Calculated properties

AgZrHf(110) in No. 107, thickness t = 4.5 Å by r2SCAN meta-GGA -> surface energy 1.82 J/m2
Sr2PdGa10 in I4/mmm by vdW-DF2 -> theoretical band gap 0.00 eV
CuCNSe in No. 160 by HSE06 hybrid DFT -> volume 20.5 Å³/atom
InScN2 in No. 26, neutral native Sc interstitial (Sc_i), pure-element reservoirs, 32-atom supercell by PET-OMat-S (machine-learned potential) -> formation energy 1.13 eV
W3Ta2 in No. 123 by DFT (PBEsol) (remark: without LO-TO splitting) -> highest zone-center phonon frequency 206 cm-1
Zn3Cd3S2Se4 in No. 6, Te substitutional on S (TeS) (next to 2 Cd and 2 Zn), 1/4 substitution by DFT-LDA (remark: doubtful: it includes the strain energy of another functional's geometry) -> substitution energy 1.16 eV
GaBPSb in No. 8, Si substitutional on P (SiP) (next to 1 B), 1/6 substitution by HSE06 hybrid DFT -> density of states within about 0.4 eV of the Fermi level 0.096 states/eV per atom
CsCl-type InRh in No. 221 by SevenNet-l3i5 (machine-learned potential) -> volume 17.1 Å³/atom; vs experimental value: volume = 16.32 Å³/atom (diffraction)
CuTaTi(100) in No. 129, thickness t = 4.8 Å by optB88-vdW -> work function 3.77 eV
MgCaBa6, (100)-cut slab, ~10 Å slab cut parallel to the {110} planes of the tetragonal parent structure by DFT-LDA -> density of states within about 0.2 eV of the Fermi level 1.665 states/eV per atom
GaAuCa, (100)-cut slab, film thickness ~8 Å, plane indexed on the ordered lattice, Sr replacing the outermost Ca atoms by HSE06 hybrid DFT -> density of states within about 0.2 eV of the Fermi level 0.436 states/eV per atom
HgZn3Se4 in No. 8 by r2SCAN meta-GGA -> density 6.081 g/cm³, mean distance to the nearest neighbour 2.480 Å, lattice constant a 15.19 Å, lattice constant b 4.076 Å, lattice constant c 7.088 Å, β of the conventional cell 117.5 °
GaNi5Ir2 in No. 69 by r2SCAN meta-GGA -> density of states within about 0.4 eV of the Fermi level 1.274 states/eV per atom
InZr2N(11-20) in No. 166, thickness t = 4.9 Å by r2SCAN meta-GGA -> theoretical band gap 0.00 eV
ZnCu2Au in No. 25 by vdW-DF-C09 -> density of states within about 0.2 eV of the Fermi level 0.272 states/eV per atom, mean Fermi velocity 10.26 10⁵ m/s
MnLiCs2H6 in No. 164, O substitutional on H (OH), doped with 5.56% oxygen by HSE06 hybrid DFT -> theoretical gap between filled and empty levels 2.060 eV, net spin moment of the cell 7 μB, largest spin moment on one atom 2.312 μB
SnAg5(100) in No. 65, thickness t = 8.4 Å by WC -> theoretical band gap 0.00 eV
GaCoFe2 in No. 123, Sn substitutional on Ga (SnGa), 1/8 substitution by DFT (PBEsol) -> lattice constant a 3.543 Å, lattice constant c 3.720 Å, mean distance from the doped site to its 12 nearest neighbours 2.610 Å, change in volume per atom 1.464 %
wolframite-type TaScO4 in No. 13, Pt substitutional on Sc (PtSc), doped with 25% platinum by HSE06 hybrid DFT -> theoretical widest gap near the Fermi level 1.413 eV, theoretical gap between filled and empty levels 1.413 eV, net spin moment of the cell 1 μB, largest spin moment on one atom 0.591 μB
AgNa2AsS4(100) in No. 82, thickness t = 7.0 Å by r2SCAN meta-GGA -> surface energy 0.23 J/m2
Ti8C3N2 in C2/m, (110) surface, 10.2 Å film by DFT (PBEsol) -> work function 3.33 eV
Sn4Ni2Pd(001) in No. 12, thickness t = 15.2 Å by SG4 -> density of states within about 0.2 eV of the Fermi level 0.574 states/eV per atom
Mo2Ta6Hf in No. 12 by r2SCAN meta-GGA -> lattice constant a 10.46 Å, lattice constant b 3.249 Å, lattice constant c 9.984 Å, density 15.06 g/cm³, mean distance to the nearest neighbour 2.759 Å, β of the conventional cell 108.8 °
Fe3GaN4 in No. 215 by DFT (PBEsol) -> density of states within about 0.4 eV of the Fermi level 0.659 states/eV per atom, shear modulus (Hill average) 71.16 GPa, Young's modulus (Hill average) 195.4 GPa, highest zone-centre vibration of the computed cell 658.7 cm⁻¹, energy of mixing from GaN and FeN in the F-43m structure 208.7 meV/atom, Poisson's ratio (Hill average) 0.373
MnFe2GeN(100) in No. 140, thickness t = 5.1 Å by r2SCAN meta-GGA (remark: not the ground state; doubtful) -> work function 4.08 eV
Ni2LiSi in No. 225 by r2SCAN meta-GGA -> density of states within about 0.4 eV of the Fermi level 0.538 states/eV per atom
Cs2Te3(100) in No. 71, thickness t = 8.8 Å by LAK (remark: doubtful: it includes the strain energy of another functional's geometry) -> surface energy 0.10 J/m2
thortveitite-type In2Si2O7, Pt substitutional on In (PtIn), 1/6 substitution by DFT-LDA -> net spin moment of the cell 1 μB, largest spin moment on one atom 0.615 μB
BaLi2GeO4 in No. 121, Ga substitutional on Ge (GaGe), doped with 25% gallium by HSE12 -> theoretical widest gap near the Fermi level 5.000 eV, theoretical gap between filled and empty levels 0.000 eV, net spin moment of the cell 1 μB, largest spin moment on one atom 0.212 μB
InCu4 in No. 74 by DFT (PBEsol) -> volume 13.2 Å³/atom
In7P4AsSb2 in Cm, Te substituting for P (site 2 of 4), 1 in 12 by HSE06 hybrid DFT -> theoretical widest gap near the Fermi level 0.296 eV, theoretical gap between filled and empty levels 0.000 eV
CuV3 in No. 65 by rMS-RPBEl -> density of states within about 0.2 eV of the Fermi level 0.909 states/eV per atom, mean Fermi velocity 3.321 10⁵ m/s